Task: estimate the HSE03 result for Cd substituting for Sb (site 1 of 2) in a sheet of GeSb2Te4 (1 in 8).
Answer: calculated largest eigenvalue gap in the neighborhood of the Fermi level 0.631 eV and calculated electronic gap between occupied and empty levels 0.000 eV

Q: What does GGA-PBEsol give for ordered Sn0.25Ge0.25Si0.5O2 (space group Pm)?
A: The calculated largest eigenvalue gap in the neighborhood of the Fermi level is 2.279 eV and the calculated electronic gap between occupied and empty levels is 2.279 eV.

When undoped SnS2 (hexagonal, P-3m1) is measured, the band gap is 2.3 eV.
Task: estimate the HSE06@PBE result for Hf replacing Sn in 2H-tin(IV) sulfide (space group P-3m1) (1 in every 9 substituted).
Answer: calculated largest eigenvalue gap in the neighborhood of the Fermi level 1.814 eV and calculated electronic gap between occupied and empty levels 1.814 eV

Task: estimate the mBJ result for ordered In0.5Ga0.25Al0.25N (space group Cm).
Answer: calculated largest eigenvalue gap in the neighborhood of the Fermi level 1.553 eV and calculated electronic gap between occupied and empty levels 1.553 eV

As measured, AlP (zincblende, F-43m) has a band gap of 2.45 eV (298 K, indirect).
Q: What does HSE give for 2H-aluminium phosphide?
A: The calculated largest eigenvalue gap in the neighborhood of the Fermi level is 2.680 eV and the calculated electronic gap between occupied and empty levels is 2.680 eV.

Task: estimate the optB88-vdW result for Cl substituting for O (site 4 of 5) in La2Si2O7 (space group P21/m) (1 in 28).
Answer: calculated largest eigenvalue gap in the neighborhood of the Fermi level 4.305 eV and calculated electronic gap between occupied and empty levels 0.185 eV

Q: What does r2SCAN+rVV10 give for a neutral Hf-on-Ge antisite (site 2 of 2) in HfZrGe2O8 (space group I-4) (24-atom cell)?
A: The calculated largest eigenvalue gap in the neighborhood of the Fermi level is 4.810 eV and the calculated electronic gap between occupied and empty levels is 4.810 eV.

Task: estimate the HSEsol result for Sb substituting for Si in Ba3SiO5 (space group I4/mcm) (1 in 4) (remark: doubtful).
Answer: calculated largest eigenvalue gap in the neighborhood of the Fermi level 1.786 eV

Task: estimate the HSE result for a neutral S vacancy in Ga2SeS (space group R3m) (52-atom cell).
Answer: calculated largest eigenvalue gap in the neighborhood of the Fermi level 1.349 eV and calculated electronic gap between occupied and empty levels 1.349 eV

Task: estimate the PBE+D3(BJ) result for ordered GaTe0.25Se0.75 (space group P3m1).
Answer: calculated largest eigenvalue gap in the neighborhood of the Fermi level 0.460 eV and calculated electronic gap between occupied and empty levels 0.460 eV

Task: estimate the GGA-PBEsol result for ordered Sn0.75Ge0.25O2 (space group Immm).
Answer: calculated largest eigenvalue gap in the neighborhood of the Fermi level 0.924 eV and calculated electronic gap between occupied and empty levels 0.924 eV

Q: What does AM05 give for ordered Ge1.5Si1.5N4 (space group C2)?
A: The calculated largest eigenvalue gap in the neighborhood of the Fermi level is 2.677 eV and the calculated electronic gap between occupied and empty levels is 2.677 eV.

Measurements on unstrained CsBr (Pm-3m) find a band gap of 7.3 eV.
Task: estimate the GGA-PBE result for caesium bromide (space group I4/mmm) (-1.5% biaxial strain in the (001) plane).
Answer: calculated largest eigenvalue gap in the neighborhood of the Fermi level 4.330 eV and calculated electronic gap between occupied and empty levels 4.330 eV

Q: What does HSE06@PBE give for a neutral Si vacancy in GeSi2O6 (space group C2) (36-atom cell)?
A: The calculated largest eigenvalue gap in the neighborhood of the Fermi level is 2.869 eV, the calculated electronic gap between occupied and empty levels is 1.579 eV, the total spin moment per cell is 4 μ_B and the highest spin magnetic moment among all atomic sites is 0.589 μ_B.

When undoped SiC (6H, P63mc) is measured, the band gap is 2.86 eV (300 K).
Task: estimate the PBE0@PBE result for a neutral C vacancy (site 2 of 3) in 6H-carborundum (space group P63mc) (48-atom supercell).
Answer: calculated largest eigenvalue gap in the neighborhood of the Fermi level 1.105 eV and calculated electronic gap between occupied and empty levels 0.782 eV

Q: What does GGA-PBEsol give for S replacing N (next to 1 Ge and 2 Si) in GeSiN2O (space group P21) (8.33% S doping)?
A: The calculated largest eigenvalue gap in the neighborhood of the Fermi level is 1.899 eV and the calculated electronic gap between occupied and empty levels is 0.499 eV.

Measurements on YPtSb (F-43m) find a band gap of 0.16 eV (high-temperature resistivity).
Task: estimate the GGA-PBE result for half-Heusler yttrium platinum antimonide.
Answer: calculated largest eigenvalue gap in the neighborhood of the Fermi level 0.389 eV and calculated electronic gap between occupied and empty levels 0.389 eV

Q: What does GGA-PBEsol give for Sn replacing Ta (site 2 of 2) in ordered Na0.5Li0.5TaO3 (space group R3) (1 in every 8 substituted)?
A: The calculated largest eigenvalue gap in the neighborhood of the Fermi level is 3.161 eV and the calculated electronic gap between occupied and empty levels is 0.000 eV.

As measured, undoped Si3N4 (amorphous) has a band gap of 5.0 eV (approximate value).
Task: estimate the HSE06@PBE result for neutral antisite Si on the N sublattice in willemite-II trisilicon tetranitride (space group I-43d) (28-atom supercell).
Answer: calculated largest eigenvalue gap in the neighborhood of the Fermi level 2.062 eV, calculated electronic gap between occupied and empty levels 1.271 eV, total spin moment per cell 1 μ_B and highest spin magnetic moment among all atomic sites 0.234 μ_B

Task: estimate the HSE result for a neutral Se vacancy (site 2 of 3) in W2SSe3 (space group P3m1) (24-atom cell).
Answer: calculated largest eigenvalue gap in the neighborhood of the Fermi level 0.775 eV and calculated electronic gap between occupied and empty levels 0.775 eV

Q: What does RPBE give for a neutral Rb vacancy in ordered Cs0.5Rb0.5O (space group Imm2) (32-atom supercell)?
A: The calculated largest eigenvalue gap in the neighborhood of the Fermi level is 2.188 eV and the calculated electronic gap between occupied and empty levels is 0.000 eV.

Task: estimate the DFT-LDA result for GaAlN2 (space group Cm).
Answer: calculated largest eigenvalue gap in the neighborhood of the Fermi level 2.965 eV and calculated electronic gap between occupied and empty levels 2.965 eV

Q: What does GLLB-SC give for Zr replacing Hf in Hf3GeO8 (space group P-43m) (16.7% Zr doping)?
A: The calculated largest eigenvalue gap in the neighborhood of the Fermi level is 7.092 eV and the calculated electronic gap between occupied and empty levels is 7.092 eV.

Experimentally, undoped TiO2 (anatase, I41/amd) has a band gap of 3.2 eV.
Task: estimate the HSE result for a neutral native O interstitial in titania (space group P6222) (27-atom supercell).
Answer: calculated largest eigenvalue gap in the neighborhood of the Fermi level 4.382 eV and calculated electronic gap between occupied and empty levels 4.382 eV

Q: What does r2SCAN0 give for a neutral Mn-on-Sb antisite in MnSbSe2I (space group C2/m) (30-atom cell)?
A: The calculated largest eigenvalue gap in the neighborhood of the Fermi level is 1.673 eV, the total spin moment per cell is 34 μ_B and the highest spin magnetic moment among all atomic sites is 4.586 μ_B.

Task: estimate the GGA-PBE result for neutral antisite Zn on the Te sublattice in ordered Cd0.5Zn0.5Te (space group P-4m2) (32-atom supercell) (remark: doubtful).
Answer: calculated largest eigenvalue gap in the neighborhood of the Fermi level 0.458 eV and calculated electronic gap between occupied and empty levels 0.458 eV

Q: What does GGA-PBEsol give for YTiAl2O6 (space group R3)?
A: The calculated largest eigenvalue gap in the neighborhood of the Fermi level is 3.310 eV and the calculated electronic gap between occupied and empty levels is 0.142 eV.

Experimentally, ZrO2 (monoclinic, P21/c) has a band gap of 5.83 eV (direct).
Task: estimate the HSEsol result for anatase-type zirconium oxide.
Answer: calculated largest eigenvalue gap in the neighborhood of the Fermi level 5.477 eV and calculated electronic gap between occupied and empty levels 5.477 eV

Task: estimate the HSE06+D4 result for a neutral Zn vacancy in Mg3Zn2O5 (space group R-3m) (40-atom cell).
Answer: calculated largest eigenvalue gap in the neighborhood of the Fermi level 4.060 eV, calculated electronic gap between occupied and empty levels 0.000 eV, total spin moment per cell 2 μ_B and highest spin magnetic moment among all atomic sites 0.290 μ_B

Measurements on undoped ZnSe0.5Te0.5 (alloy, F-43m) find a band gap of 2.12 eV.
Task: estimate the HSE06@PBE result for a neutral Te vacancy (site 1 of 3) in ordered ZnSe0.5Te0.5 (space group P3m1) (36-atom supercell).
Answer: calculated largest eigenvalue gap in the neighborhood of the Fermi level 1.181 eV and calculated electronic gap between occupied and empty levels 1.181 eV

Task: estimate the GGA-PBE result for ordered In0.5Al0.5P0.5As0.5 (space group P3m1).
Answer: calculated largest eigenvalue gap in the neighborhood of the Fermi level 0.724 eV and calculated electronic gap between occupied and empty levels 0.724 eV

Task: estimate the r²SCAN result for a neutral native In interstitial in In3AlGa2P6 (space group P31m) (36-atom supercell).
Answer: calculated largest eigenvalue gap in the neighborhood of the Fermi level 0.610 eV and calculated electronic gap between occupied and empty levels 0.000 eV